{"formula": "YIn6(101) surface", "sg": "P4/nbm", "case": "7.7 Å thick layer", "xc": "DFT-LDA", "work function [eV]": 4.37}
{"formula": "LuVO4", "sg": "C2/c", "case": "vanadium-site Y, 1 of 4 replaced", "xc": "r²SCAN", "net spin moment of the cell [μB]": 2, "largest spin moment on one atom [μB]": 0.608}
{"formula": "CdAt2", "sg": "R-3m", "case": "sheet, 1 layer", "xc": "rVV10", "hole mass (harmonic mean over directions) [m_e]": 0.570}
{"formula": "VSn2Se6", "sg": "C2/m", "xc": "DFT-LDA", "net moment [μB/atom]": 0.11}
{"formula": "PtTe2", "sg": "P63mc", "case": "freestanding sheet, 2-layer", "observed": "PtTe2 (1T, P-3m1): work function = 4.65 eV (single crystal, (001) face, ultraviolet photoelectron spectroscopy)", "xc": "SG4", "work function [eV]": 4.12}
{"formula": "Ca2CrTaO6", "sg": "C2/m", "case": "neutral vacancy on the Ca sublattice, pure-element reservoirs, 40-atom supercell", "xc": "GGA-PBEsol", "remark": "not the ground state", "defect formation energy [eV]": 5.46}
{"formula": "Mg2WPd9", "sg": "P4/mmm", "case": "Mg-site Hg, 1 of 8 replaced", "xc": "r2SCAN+D3(BJ)", "density of states within about 0.4 eV of the Fermi level [states/eV per atom]": 0.604}
{"formula": "Mn5BGe3", "sg": "P63/mcm", "case": "neutral H in an interstitial position, pure-element reservoirs, 36-atom supercell", "xc": "PET-OMat-S (machine-learned potential)", "defect formation energy [eV]": 0.69}
{"formula": "KZnSb(11-20) surface", "sg": "P-6m2", "case": "4.5 Å thick layer", "xc": "r2SCAN+SOC", "surface energy [J/m2]": 0.45}
{"formula": "HfZrCu6", "sg": "Pmm2", "case": "neutral vacancy on the Zr sublattice, pure-element reservoirs, 32-atom supercell", "xc": "PET-OMat-S (machine-learned potential)", "defect formation energy [eV]": 2.65}
{"formula": "ZrTaC2", "sg": "R-3m", "case": "Zr-site vanadium, 1 of 8 replaced", "xc": "GGA-PBEsol", "substitution energy [eV]": 1.68}
{"formula": "GdMnSi", "sg": "P4/nmm", "observed": "saturation moment per atom = 1.7 μB (PbFCl type, 77 K, magnetisation)", "xc": "BEEF-vdW", "net moment [μB/atom]": 3.10}